How well do first-principles methods describe CF4 phase II?

Volume
- calculated, rVV10: 12.56 Å³/atom
- calculated, CHGNet 0.3.0+D3(BJ) (machine-learned potential): 13.08 Å³/atom
- calculated, r²SCAN+D3(BJ)-ATM: 12.7 Å³/atom
- calculated, PBEsol+D3(BJ): 11.95 Å³/atom
- calculated, MACE-MPA-0+D3(BJ) (machine-learned potential): 15.23 Å³/atom
- calculated, r²SCAN+D3(BJ): 12.64 Å³/atom
- calculated, rev-vdW-DF2: 13.43 Å³/atom
- calculated, r²SCAN+rVV10: 11.88 Å³/atom
- calculated, HSE06+D3: 13.41 Å³/atom
- calculated, SevenNet-0+D3(BJ) (machine-learned potential): 13.86 Å³/atom
- calculated, r²SCAN+D4: 12.56 Å³/atom
- calculated, PET-MAD-S 1.6+D3(BJ) (machine-learned potential): 11.84 Å³/atom
- calculated, PET-OMat-S+D3(BJ) (machine-learned potential): 13.81 Å³/atom
- calculated, LDA: 10.98 Å³/atom
- lab: 13.32 Å³/atom (diffraction)
- lab: 13.28 Å³/atom (diffraction)